DFT results

## α-tin selenide in Pnma
rev-vdW-DF2 results
remark: doubtful
unit-cell parameter c: 4.439 Å
lab value: a = 11.502, b = 4.153, c = 4.443 Å (alpha-SnSe, GeS type, orthorhombic Pnma, Pnma setting, powder x-ray diffraction, on the paper's own axes)

## TiHfCN in R3m
r2SCAN results
remark: doubtful
unit-cell parameter c: 15.35 Å

## Ti4Co5Ni in P4/mmm, uniaxial strain ε = +0.8% along [100]
PBE results
unit-cell parameter c: 14.08 Å
theoretical density: 7.105 g/cc
average nearest-neighbor distance: 2.529 Å
shortest Co–X distance (X in the first shell): 2.474 Å
largest Co–ligand distance in the first coordination shell: 3.026 Å
strain averaged over the two transverse directions: -0.306 %

## Zn2HfGeO6 in R3
PBEsol results
remark: doubtful
unit-cell parameter c: 13.75 Å
mean bond length between the Hf site and its 6 nearest neighbours: 2.074 Å

## alpha-quartz silica in P3221, +1.2% (10-10) biaxial strain
PBE results
unit-cell parameter c: 5.584 Å
theoretical density: 2.429 g/cc
average nearest-neighbor distance: 1.637 Å
shortest Si–X distance (X in the first shell): 1.636 Å
largest Si–ligand distance in the first coordination shell: 1.639 Å
lab value: unstrained SiO2 (quartz, P3121): a = 4.9, c = 5.4 Å (single crystal); unstrained SiO2 (β-quartz (low-temperature form, trigonal), P3121): density 2.65 g/cm³ (293 K)

## Cu3Au3Sn2 in P-6m2, +0.8% (10-10) biaxial strain
PBEsol results
unit-cell parameter c: 4.276 Å
theoretical density: 12.71 g/cc
average nearest-neighbor distance: 2.734 Å
shortest Au–X distance (X in the first shell): 2.722 Å
largest Au–ligand distance in the first coordination shell: 3.227 Å
(10-10) out-of-plane strain: -1.544 %

## InAlO3 in R32, +2% (10-10) biaxial strain
PBEsol results
unit-cell parameter c: 13.86 Å
theoretical density: 5.838 g/cc
average nearest-neighbor distance: 1.974 Å
shortest In–X distance (X in the first shell): 2.075 Å
largest In–ligand distance in the first coordination shell: 2.329 Å
(10-10) out-of-plane strain: -1.557 %

## LaYAu2Bi4 in P4mm, uniaxial strain ε = +2% along [100]
PBEsol results
unit-cell parameter c: 9.548 Å
theoretical density: 11.54 g/cc
average nearest-neighbor distance: 3.104 Å
shortest Bi–X distance (X in the first shell): 2.935 Å
strain averaged over the two transverse directions: -0.729 %

## BiSmCuO4 in I4mm, uniaxial strain ε = +1.6% along [100]
PBE results
unit-cell parameter c: 12.61 Å
theoretical density: 8.227 g/cc
average nearest-neighbor distance: 2.165 Å
shortest Cu–X distance (X in the first shell): 1.955 Å
largest Cu–ligand distance in the first coordination shell: 2.002 Å
strain averaged over the two transverse directions: -0.613 %

## Cs4MgAs2Cl12 in R-3m, -0.5% (10-10) biaxial strain
PBEsol results
unit-cell parameter c: 35.35 Å
theoretical density: 3.460 g/cc
average nearest-neighbor distance: 2.646 Å
shortest As–X distance (X in the first shell): 2.324 Å
largest As–ligand distance in the first coordination shell: 2.324 Å
(10-10) out-of-plane strain: 0.320 %

## 2H graphite (carbon), +3% (0001) biaxial strain
rVV10 results
remark: doubtful
unit-cell parameter c: 6.775 Å
(0001) out-of-plane strain: 0.629 %
lab value: unstrained C (graphite (A9), P63/mmc): a = 2.46, c = 6.75 Å

## PbFCl-type BaFI
r2SCAN results
remark: doubtful
unit-cell parameter c: 8.038 Å
lab value: a = 4.66, c = 7.95 Å (E0_1 type)

## Ga2AlP3 in I-4m2, uniaxial strain ε = +0.5% along [100]
PBEsol results
unit-cell parameter c: 16.29 Å
theoretical density: 3.541 g/cc
average nearest-neighbor distance: 2.360 Å
shortest P–X distance (X in the first shell): 2.357 Å
largest P–ligand distance in the first coordination shell: 2.366 Å
strain averaged over the two transverse directions: -0.121 %

## Bi4P2Te5Se in P3m1, +1% (10-10) biaxial strain
PBEsol results
unit-cell parameter c: 23.14 Å
theoretical density: 7.622 g/cc
average nearest-neighbor distance: 2.920 Å
shortest P–X distance (X in the first shell): 2.761 Å
largest P–ligand distance in the first coordination shell: 2.893 Å
(10-10) out-of-plane strain: -0.804 %

## iron (Fe) in I4/mmm
PBE results
remark: doubtful
unit-cell parameter c: 3.730 Å

## AlBiO3 in R-3
PBE+D3(BJ) results
remark: doubtful: the cell may not be fully relaxed
unit-cell parameter c: 19.31 Å
theoretical density: 6.689 g/cc
lab value: AlBiO3 (perovskite, R3c): density 8.201 g/cm³ (from unit-cell volume)

## boron arsenide (BAs) in P63/mmc
rev-vdW-DF2 results
remark: doubtful
unit-cell parameter c: 7.428 Å

## WMoN2 in P3m1, -1% (10-10) biaxial strain
PBE results
unit-cell parameter c: 6.295 Å
theoretical density: 10.82 g/cc
average nearest-neighbor distance: 1.981 Å
shortest Mo–X distance (X in the first shell): 1.988 Å
largest Mo–ligand distance in the first coordination shell: 2.053 Å
(10-10) out-of-plane strain: 1.387 %

## Ge3Sn in P-4m2, -1% (100) biaxial strain
PBE results
unit-cell parameter c: 5.943 Å
theoretical density: 5.273 g/cc
average nearest-neighbor distance: 2.551 Å
shortest Ge–X distance (X in the first shell): 2.517 Å
largest Ge–ligand distance in the first coordination shell: 2.647 Å
(100) out-of-plane strain: 0.619 %

## SbNbF8 in C2/m
PBE+D3(BJ) results
remark: doubtful
unit-cell parameter c: 8.996 Å

## CoGa3 in P42/mnm, +2% uniaxial strain along [100]
PBE results
unit-cell parameter c: 6.439 Å
theoretical density: 6.910 g/cc
average nearest-neighbor distance: 2.387 Å
shortest Ga–X distance (X in the first shell): 2.381 Å
largest Ga–ligand distance in the first coordination shell: 2.927 Å
strain averaged over the two transverse directions: -0.522 %
lab value: unstrained CoGa3 (P42/mnm): a = 6.23, c = 6.431 Å

## shandite-type Ni3Sn2S2 in R-3m, -1% (10-10) biaxial strain
PBEsol results
unit-cell parameter c: 12.91 Å
theoretical density: 7.244 g/cc
average nearest-neighbor distance: 2.304 Å
shortest Sn–X distance (X in the first shell): 2.655 Å
largest Sn–ligand distance in the first coordination shell: 2.816 Å
(10-10) out-of-plane strain: 1.020 %
lab value: unstrained Ni3Sn2S2 (R-3m): a = 5.459, c = 13.169 Å (diffraction); unstrained Ni3Sn2S2 (rhombohedral, R-3m): density 6.97 g/cm³ (calculated from X-ray cell)

## rhombohedral antimony in R-3m, -1.5% (10-10) biaxial strain
PBEsol results
unit-cell parameter c: 10.88 Å
theoretical density: 6.887 g/cc
average nearest-neighbor distance: 2.915 Å
shortest Sb–X distance (X in the first shell): 2.915 Å
largest Sb–ligand distance in the first coordination shell: 3.267 Å
(10-10) out-of-plane strain: 1.346 %
lab value: unstrained Sb (R-3m): a = 4.309, c = 11.273 Å (298 K); unstrained Sb (alpha (grey), rhombohedral, R-3m): density 6.68 g/cm³ (298 K)

## 33R-silicon carbide in R3m, uniaxial strain ε = +0.5% along [1-100]
PBE results
unit-cell parameter c: 83.50 Å
theoretical density: 3.160 g/cc
average nearest-neighbor distance: 1.897 Å
shortest C–X distance (X in the first shell): 1.896 Å
largest C–ligand distance in the first coordination shell: 1.904 Å
strain averaged over the two transverse directions: -0.070 %
lab value: unstrained SiC (33R, R3m): a = 3.08, c = 83.1 Å; unstrained SiC (alpha, wurtzite, P63mc): density 3.21 g/cm³ (300 K)

## TaTiC2 in R-3m, uniaxial strain ε = +2.4% along [1-100]
PBE results
unit-cell parameter c: 15.16 Å
theoretical density: 9.644 g/cc
average nearest-neighbor distance: 2.201 Å
shortest Ti–X distance (X in the first shell): 2.196 Å
largest Ti–ligand distance in the first coordination shell: 2.230 Å
strain averaged over the two transverse directions: -0.485 %

## Co3NiSi4 in R3, +1.5% uniaxial strain along [1-100]
PBE results
unit-cell parameter c: 7.697 Å
theoretical density: 6.528 g/cc
average nearest-neighbor distance: 2.329 Å
shortest Si–X distance (X in the first shell): 2.316 Å
largest Si–ligand distance in the first coordination shell: 2.796 Å
strain averaged over the two transverse directions: -0.411 %

## MoRu in P-6m2, uniaxial strain ε = -2% along [11-20]
PBEsol results
unit-cell parameter c: 4.415 Å
theoretical density: 11.52 g/cc
average nearest-neighbor distance: 2.685 Å
shortest Mo–X distance (X in the first shell): 2.685 Å
largest Mo–ligand distance in the first coordination shell: 2.746 Å
strain averaged over the two transverse directions: 0.628 %

## KCo2In9 in P6/mmm, +3% biaxial strain in the (10-10) plane
r2SCAN results
unit-cell parameter c: 4.362 Å
theoretical density: 6.762 g/cc
average nearest-neighbor distance: 2.806 Å
shortest K–X distance (X in the first shell): 3.788 Å
largest K–ligand distance in the first coordination shell: 4.511 Å
(10-10) out-of-plane strain: -2.077 %
lab value: unstrained KCo2In9 (P6/mmm): a = 8.791, c = 4.236 Å (293 K, diffraction)

## CdZnSn2O6 in R3, +0.75% (10-10) biaxial strain
LDA results
unit-cell parameter c: 14.32 Å
theoretical density: 7.114 g/cc
average nearest-neighbor distance: 2.048 Å
shortest O–X distance (X in the first shell): 2.028 Å
largest O–ligand distance in the first coordination shell: 2.284 Å
(10-10) out-of-plane strain: -0.666 %

## AuScSSe in P3m1
PBE+D3(BJ) results
remark: doubtful
unit-cell parameter c: 6.116 Å

## boron nitride (BN) in P-6m2
rVV10 results
remark: doubtful
unit-cell parameter c: 6.628 Å
lab value: a = 2.504, c = 6.661 Å (α, hexagonal)

## La4Zr3O12 in R-3, +1.6% (10-10) biaxial strain
PBE results
unit-cell parameter c: 27.38 Å
theoretical density: 6.227 g/cc
average nearest-neighbor distance: 2.162 Å
shortest O–X distance (X in the first shell): 2.069 Å
largest O–ligand distance in the first coordination shell: 2.455 Å
(10-10) out-of-plane strain: -1.165 %